Simulation summary

With PBE+U, we obtain for Co₂NbO₈W [C2/m] a largest spin moment on one atom of 2.920 μB.

With PBE+U, we obtain for B₄CoGd [Pbam] a largest spin moment on one atom of 6.870 μB.

Calculations on CrCuO₃ [Cc] with PBE+U yield a largest spin moment on one atom of 2.950 μB.

Calculations on Mg3FeSi2O8 [Pmc21] (+2.25% uniaxial strain along [010]) with SCAN yield a largest spin moment on one atom of 3.661 μB.

Calculations on CdMnTe2 [I-42d] with DFT (r2SCAN) yield a largest spin moment on one atom of 4.328 μB.

With PBE+U, we obtain for FeReO3F2 [Cmcm] a largest spin moment on one atom of 3.730 μB.

With PBE+U, we obtain for Cu₃Mn₂O₆V [Cm] a largest spin moment on one atom of 4.010 μB.

Calculations on Rb2KCrF6 [Fm-3m] with PBE+U yield a largest spin moment on one atom of 2.812 μB.

Calculations on LiMnO₂ [P2/c] (under 2 GPa pressure) with PBE+U yield a largest spin moment on one atom of 3.724 μB. As measured, LiMnO2 (Pmmn) at ambient pressure has an ordered moment of 3.69 μB (for Mn, 11 K, neutron powder diffraction).

With AM05, we obtain for NaNiO₂ [P2₁/c] (+2% isotropic strain within the (001) plane) a largest spin moment on one atom of 0.702 μB. In the lab, unstrained NaNiO2 (monoclinic Jahn-Teller distorted layered structure, C2/m) shows an ordered moment of 1 μB (powder, for Ni, neutron diffraction).

With DFT (PBEsol), we obtain for GdSb₂Y [R3̄m] a largest spin moment on one atom of 6.949 μB.

With PBE+U, we obtain for As₂Ba₄GdP₂ [Cmce] a largest spin moment on one atom of 6.920 μB.

With DFT (PBE), we obtain for ordered MnS₀.₅Se₀.₅ [R3̄m] (+1.5% isotropic strain within the (0001) plane) a largest spin moment on one atom of 4.139 μB, an energy relative to the unstrained cell of 3.127 meV/atom and a mean in-plane stress, positive in tension of 1.855 GPa.

With DFT (r2SCAN), we obtain for K2Co2O3F2 [Cm] a largest spin moment on one atom of 2.820 μB.

With DFT (r2SCAN), we obtain for Ba₃Mn₂MoO₉ [P6₃/mmc] a largest spin moment on one atom of 3.800 μB.

With hybrid DFT (HSE06), we obtain for Mo₃S₅Se₃Ta [P3m1] (remark: doubtful) a largest spin moment on one atom of 0.026 μB.